tetragonal CeVO4 (I41/amd): calculated and measured properties

Lattice constant a. Calculations give 7.371 Å with GGA-PBE, 7.399 Å with PBE0, 7.308 Å with optB86b-vdW, 7.399 Å with HSE, 7.387 Å with r²SCAN, 7.382 Å with rVV10, 7.363 Å with revTPSS, 7.188 Å with DFT-LDA, 7.313 Å with revPBE+D3, 7.308 Å with PBE+D3, 7.351 Å with SCAN, 7.328 Å with HSE06+D3, 7.381 Å with r2SCANh and 7.265 Å with GGA-PBEsol. Experiment gives 7.399 Å (300 K, powder XRD), 7.383 Å (diffraction) and 7.377 Å (zircon, powder x-ray diffraction).

Density. Calculations give 4.81 g/cm³ with GGA-PBE and 4.76 g/cm³ with r2SCAN+U. In the lab it is 4.8 g/cm³ (wakefieldite, zircon type, calculated from X-ray cell, natural mineral with small Pb content), 4.76 g/cm³ (kusuite, tetragonal) and 4730 kg/m³, or 4.73 g/cm³ (295 K).

Bulk modulus. Calculations give 111 GPa with PBE+D3, 88 GPa with BLYP, 83.5 GPa with revPBE, 121 GPa with r2SCANh, 118 GPa with vdW-DF3-opt2, 84 GPa with BLYP, Reuss's bound, as under hydrostatic pressure, 109 GPa with r²SCAN, 93.8 GPa with PBE, Reuss's bound, as under hydrostatic pressure, 117 GPa with HSE, 122 GPa with GGA-PBEsol, 126 GPa with HSEsol, 118 GPa with PBE0, 107 GPa with optB88-vdW and 137 GPa with DFT-LDA. Experiment gives 125 GPa (zircon, powder, 300 K, high-pressure synchrotron XRD).

Volume. Calculations give 14.36 Å³/atom with optB86b-vdW, 14.77 Å³/atom with HSE, 15.18 Å³/atom with B3LYP, 15.11 Å³/atom with revPBE, 14.66 Å³/atom with GGA-PBE, 14.77 Å³/atom with PBE0, 14.45 Å³/atom with r²SCAN, 13.66 Å³/atom with DFT-LDA, 14.06 Å³/atom with GGA-PBEsol, 15.25 Å³/atom with BEEF-vdW, 14.94 Å³/atom with PET-OMat-S (machine-learned potential), 15.3 Å³/atom with BLYP, 14.59 Å³/atom with SevenNet-l3i5 (machine-learned potential) and 14.56 Å³/atom with r2SCAN+D3. In the lab it is 14.73 Å³/atom (diffraction).

Lattice constant c. Calculations give 6.458 Å with rev-vdW-DF2, 6.476 Å with GGA-PBE, 6.476 Å with PBE0, 6.347 Å with DFT-LDA, 6.543 Å with B3LYP, 6.447 Å with SCAN, 6.489 Å with r2SCANh, 6.443 Å with revTPSS, 6.501 Å with revPBE, 6.449 Å with HSE06+D3, 6.475 Å with HSE, 6.514 Å with RPBE, 6.464 Å with r²SCAN and 6.395 Å with GGA-PBEsol. Measurements give 6.482 Å (zircon, powder XRD) and 6.485 Å (diffraction).

Band gap. Calculations give 2.04 eV with HSE, 0.00 eV with optB86b-vdW, 0.13 eV with BEEF-vdW, 0.00 eV with rev-vdW-DF2, 1.81 eV with HSEsol, 2.95 eV with PBE0, 0.00 eV with revPBE, 0.00 eV with r2SCAN+rVV10, 0.00 eV with GGA-PBEsol, 0.00 eV with RPBE, 0.00 eV with DFT-LDA, 0.00 eV with r²SCAN, 0.00 eV with rVV10 and 0.00 eV with GGA-PBE. Measurements give 1.8 eV (powder, diffuse reflectance).